Computed values

auricupride (AuCu3) by DFT (r2SCAN) -> a 3.735 Å, mass per unit volume 12.36 g/cm³, nearest-neighbor distance averaged over all atoms 2.641 Å, min. internuclear distance 2.641 Å [measured: a = 3.75 Å (L1_2)]
W2S3 (No. 11) by SOGGA11 -> formation energy per atom -0.50 eV atom⁻¹
Cu2AsCl (No. 156), (11-20) surface plane, 10.0-Å-thick slab by BLYP (remark: doubtful: it includes the strain energy of another functional's geometry) -> surface energy -0.17 J/m^2
Ga2B3N5 (No. 8), point defect Zn_{Ga} (site 1 of 2), 1 out of 6 by hybrid DFT (HSE06) (remark: doubtful) -> total magnetization of the cell 0.000 μ_B, highest spin magnetic moment among all atomic sites 0.000 μ_B
In5AlP4Sb2 (No. 156), neutral point defect V_{P} (site 1 of 4), supercell of 36 atoms by DFT (r2SCAN) -> calculated HOMO-LUMO gap 0.000 eV
Mg3RhPt2In3 (P-62m), (10-10) surface, 20.0 Å film by DFT (PBEsol) -> workfunction 4.17 eV
Bi2Se2Te (Immm), (100) surface, 8.5 Å film by DFT (PBEsol) -> ionization energy 5.24 eV
Sc4CoZnGa2 (No. 166) by vdW-DF2 -> average DOS within approximately ±0.4 eV of the Fermi level 0.623 states/eV per atom, spin polarisation near the Fermi level 4.87 %, highest spin magnetic moment among all atomic sites 1.073 μ_B
Ti2Cu3Si (No. 194), (10-10) surface plane, 4.2-Å-thick slab by HSEsol (remark: doubtful: the result may have an error that comes from the set-up or the analysis) -> highest spin magnetic moment among all atomic sites 1.373 μ_B
Sc3ZnN (Imma), neutral N vacancy, 30-atom cell by DFT (r2SCAN) -> calculated HOMO-LUMO gap 0.000 eV
Rb3MgH5 (No. 140) by hybrid DFT (HSE06) -> calculated largest energy gap near the Fermi level 4.061 eV, calculated HOMO-LUMO gap 4.061 eV
Pt2Se3Te (C2/m), In substituting for Pt (next to 5 Se and 1 Te), 1 in 12 by r²SCAN+rVV10 -> a 12.54 Å, unit-cell parameter b 3.831 Å, unit-cell edge length c 12.55 Å, ⟨dNN⟩ (dopant site, 6-fold coordination) 2.750 Å, volume change per atom 2.637 %
Ba2Rh2Zn (No. 166), (11-20) surface plane, 6.7-Å-thick slab by DFT (PBEsol) -> workfunction 2.68 eV
double perovskite MgLa2GeO6, point defect Cr_{Ge}, 1 out of 4 by DFT (r2SCAN) -> a 5.525 Å, unit-cell edge length c 13.32 Å, ⟨dNN⟩ (dopant site, 6-fold coordination) 1.909 Å, volume change per atom 0.088 %
Y4TeSe2 (No. 166), point defect P_{Se}, 12.5% P doping by DFT (r2SCAN) -> average DOS within approximately ±0.4 eV of the Fermi level 0.570 states/eV per atom
CrRh3 (No. 221), (111) surface plane, 4.3-Å-thick slab by LDA (VWN) -> spin polarisation near the Fermi level 38.51 %, highest spin magnetic moment among all atomic sites 2.207 μ_B
La8Si5As (No. 82), neutral point defect V_{La} (site 2 of 2), supercell of 28 atoms by DFT (r2SCAN) -> average nearest-neighbor outward relaxation at the defect site 0.006 Å, largest atomic shift in the host crystal 0.435 Å
Li2Y2I5Br3 (Cm) by r²SCAN+D3(BJ) -> E_mix (ref. LiYI4 and LiYBr4, both P2/m) 5.413 meV atom⁻¹
Ti2NbSn (Ama2), (110) surface, 10.7 Å film by DFT (r2SCAN) -> workfunction 3.85 eV
Sc5RuAu4 (P4/mmm) by r²SCAN+SOC (remark: doubtful: it includes the strain energy of another functional's geometry) -> formation energy per atom -0.87 eV atom⁻¹
PdNi, (11-20) film, about 8 Å thick, with Ru for the outermost Pd by HSE03 -> average DOS within approximately ±0.2 eV of the Fermi level 0.303 states/eV per atom, spin polarisation near the Fermi level -30.22 %, highest spin magnetic moment among all atomic sites 2.225 μ_B
MnCoZn2 (No. 139), (100) surface plane, 5.5-Å-thick slab by DFT (PBEsol) -> workfunction 4.46 eV
Ga2O3 (R3m), Si substituting for Ga (5-fold site), 1 in 14 by WC (remark: doubtful: it includes the strain energy of another functional's geometry) -> ΔE_sub -1.76 eV
AgCrP2S6 (No. 13), point defect Hg_{Ag}, 1 out of 4 by TASK (remark: not the ground state) -> calculated largest energy gap near the Fermi level 1.333 eV, calculated HOMO-LUMO gap 0.000 eV [measured: undoped AgCrP2S6 (P2/c): optical gap = 1.32 eV (300 K, absorption onset from transmission and reflection)]